Calculated properties

Q: What does rVV10 give for InGa3P3As (space group R3m) (under biaxial strain of -1.5% in the (0001) plane, other dimensions fixed)?
A: The computed band gap is 0.0 eV.

Task: estimate the r2SCAN+D3(BJ)-ATM result for ordered Cs1.5Li1.5As (space group R-3m).
Answer: computed band gap 1.6 eV

Q: What does HSEsol+SOC give for Ba2SrIn (space group P4mm)?
A: The computed band gap is 0.0 eV.

Task: estimate the HSE06 result for AgLiIn2Se4 (space group I-4).
Answer: computed band gap 1.8 eV

Q: What does HSE06 give for RbLiZnF6 (space group P312) (uniaxial strain ε = -0.75% along [0001])?
A: The computed band gap is 0.0 eV.

Task: estimate the r2SCAN+D3(BJ) result for Sr2PtH4 (space group I4/mmm) (-2% (001) biaxial strain).
Answer: computed band gap 1.2 eV

As measured, GeTe (R3m) has an optical gap of 0.8 eV (crystalline, approximate absorption edge, probably Burstein-shifted above the true gap).
Q: What does BLYP give for α-germanium monotelluride?
A: The computed band gap is 0.6 eV.

Task: estimate the HSE06 result for YLuTaAsO8 (space group I-4m2).
Answer: computed band gap 5.9 eV

Q: What does HSE06 give for Sr2PtAl (space group R3m) (uniaxial strain ε = +1% along [11-20])?
A: The computed band gap is 0.0 eV.

Task: estimate the DD-r2SCANH result for Sr2YAuO6 (space group Fm-3m) (cell parameters taken from Ba2YAuO6).
Answer: computed band gap 3.8 eV

Q: What does HSE06 give for ordered Sn0.125Ge0.625Si0.25 (space group R3m)?
A: The computed band gap is 0.6 eV.

Experimentally, GaAl2N3 (alloy, P63mc) has a band gap of 4.87 eV (film, optical transmittance and reflectance).
Task: estimate the r2SCAN result for GaAl2N3 (space group I-4m2) (uniaxial strain ε = +2.4% along [100]).
Answer: computed band gap 3.6 eV